First-principles data

Calculations on Ba12Sr4Ti15SnO48 [R3m] with r2SCANh yield an atomic volume of 12.7 Å³ per atom.

Calculations on the (0001) Zr₂Fe₃Si surface [P6₃/mmc, No. 194] (slab: large) with learned potential, on a structure that it relaxed and DFT didn't yield a F adsorption energy from a machine-learned potential (geometry optimized with that potential, not DFT) of -2.33 eV.

Calculations on the (112) Nb₃Mo surface [P4/mmm, No. 123] with r²SCAN yield a vacuum work function of 3.74 eV.

With r2SCAN+rVV10, against HSE06's band edges, we obtain for platinum on the copper site (Pt_{Cu}) in Cu₂InAlTe₄ [I-4, No. 82] an acceptor level above the VBM of 0.81 eV, a deepest defect level measured from the nearest band edge of 0.74 eV, a defect PL peak position of 0.75 eV and a classical carrier capture barrier ΔE_b of 2.19 eV.

With r²SCAN, we obtain for InAl2Sb3 [Cc] a bulk elastic modulus of 52 GPa.

With r2SCAN+rVV10, we obtain for NaSb [P2₁/c, No. 14] a ρ_calc of 4.12 g/cm^3, an energy relative to competing phases of -30 meV per atom and an E_coh of 2.40 eV per atom. Experimentally, it has a density of 4.03 g/cm³ (monoclinic, calculated density).

Calculations on the (102) surface of BiCuOS [P4/nmm] (slab: large) with the study of adsorption in BEEF-vdW (on RPBE's structures) yield a standard deviation of the hydrogen adsorption energy over the BEEF-vdW ensemble of 0.24 eV, a BEEF-vdW ensemble standard deviation of the CH₃ adsorption energy of 0.21 eV and a BEEF-vdW ensemble uncertainty in the adsorption energy difference between H and CH₃ of 0.37 eV.

Calculations on cubic lead hafnate [Pm-3m, No. 221] with HSE06 yield a computed bandgap energy of 3.50 eV. As measured, PbHfO3 (perovskite, Pbam) has a band gap of 3.4 eV (optical measurement).

Calculations on In3AsSe3 [Pmm2] with r²SCAN yield a bulk elastic modulus of 30 GPa.

Calculations on NaZn(SO₄)F [C2/c, No. 15] with r2SCAN+U yield an atomic volume of 11.6 Å³ per atom.

Calculations on the (100) Nb₆InBi surface [Pm-3, No. 200] with r²SCAN yield a ΔE_ads of undissociated H₂O at the r²SCAN level of -0.93 eV.

With r²SCAN, we obtain for the (110) surface of RhPtBeZn [F-43m] a γ_surf of 1.97 J m⁻².